Calculated properties

With r2SCAN + spin-orbit coupling, we obtain for holes in PbTi(PO4)2 (C2/c) a Seebeck coefficient α for a doping density of 1e+18/cm³ at 900 K of 794 μV K⁻¹, a Seebeck coefficient α for a doping density of 1e+19/cm³ at 900 K of 596 μV K⁻¹, a Seebeck coefficient α for a doping density of 1e+20/cm³ at 900 K of 398 μV K⁻¹ and a Seebeck coefficient α for a doping density of 1e+21/cm³ at 900 K of 199 μV K⁻¹.
With r2SCAN+rVV10, we obtain for ScAsS$_{3}$ (Pnma) (300 K) a median v$_{g}$ of heat-carrying phonons along the direction of lowest κ of 1.7 km s⁻¹ and a median lifetime of heat-carrying phonons along the direction of lowest thermal conductivity of 40 ps.
Calculations on ordered Mg$_{0.4}$Cd$_{0.6}$Se (I$\bar{4}$m2) with r2SCAN + spin-orbit coupling yield an intrinsic carrier concentration n$_{i}$ at T = 900 K of 6.9e+14 cm⁻³.
Calculations on Cu$_{2}$HgSiTe$_{2}$S$_{2}$ (C2) (300 K) with r²SCAN yield a frequency below which phonons contribute 50% of κ$_{L}$ of 22 cm^-1 and a frequency below which phonons contribute 90% of κ$_{L}$ of 65 cm^-1.
Calculations on electrons in ordered Ga$_{0.75}$Al$_{0.25}$N (Pm) with r2SCAN + spin-orbit coupling yield a Seebeck coefficient α for a doping density of 1e+18/cm³ at 900 K of -447 μV K⁻¹, a Seebeck coefficient α for a doping density of 1e+19/cm³ at 900 K of -254 μV K⁻¹ and a Seebeck coefficient α for a doping density of 1e+20/cm³ at 900 K of -96 μV K⁻¹.
Calculations on La4VOSe6 (P63mc) (at 300 K) with r²SCAN yield a lattice thermal conductivity along the a axis within a single 100 nm grain of 0.60 W/(m·K), a phonon thermal conductivity in the b direction inside one 100 nm grain of 0.60 W/(m·K) and a κ$_{L}$ along c in a single 100 nm grain of 0.84 W/(m·K).
Calculations on electrons in CsLi$_{2}$(NH$_{2}$)$_{3}$ (Cmcm) with HSE06 + spin-orbit coupling yield a Seebeck coefficient α for a doping density of 1e+18/cm³ at 900 K of -543 μV K⁻¹, a Seebeck coefficient α for a doping density of 1e+19/cm³ at 900 K of -346 μV K⁻¹ and a Seebeck coefficient α for a doping density of 1e+20/cm³ at 900 K of -163 μV K⁻¹.
Calculations on Ca$_{3}$AlAs$_{3}$ (Pnma) with r²SCAN yield a mean phonon frequency ⟨ω⟩ for Ca atoms of 169 cm^-1, a mean phonon frequency ⟨ω⟩ for Al atoms of 273 cm^-1 and a mean phonon frequency ⟨ω⟩ for As atoms of 145 cm^-1.
With r2SCAN+rVV10, we obtain for LiC$_{5}$H$_{3}$O$_{4}$N$_{2}$·H$_{2}$O (P1) (remark: without LO-TO splitting) a highest Γ-point phonon frequency of 3557 cm^-1.
Calculations on gamma-TeO2 (P212121) with r²SCAN yield a percent expansion of the a axis for 1% volume expansion of 0.39, a percent change in lattice parameter b per 1% change in volume of 0.29 and a percent expansion of the c axis for 1% volume expansion of 0.32.
Calculations on electrons in TeSeO$_{4}$ (Cc) with r2SCAN + spin-orbit coupling yield a maximum power factor divided by relaxation time at 300 K of 17 ×10¹⁰ W/(m K² s), a maximum power factor divided by relaxation time at 600 K of 37 ×10¹⁰ W/(m K² s) and a maximum power factor divided by relaxation time at 900 K of 54 ×10¹⁰ W/(m K² s).
With r²SCAN, we obtain for Mg(OH)F (Pnma) a V/N of 9.0 Å³/atom. Experimentally, it has a volume of 9.10 Å³/atom (diffraction).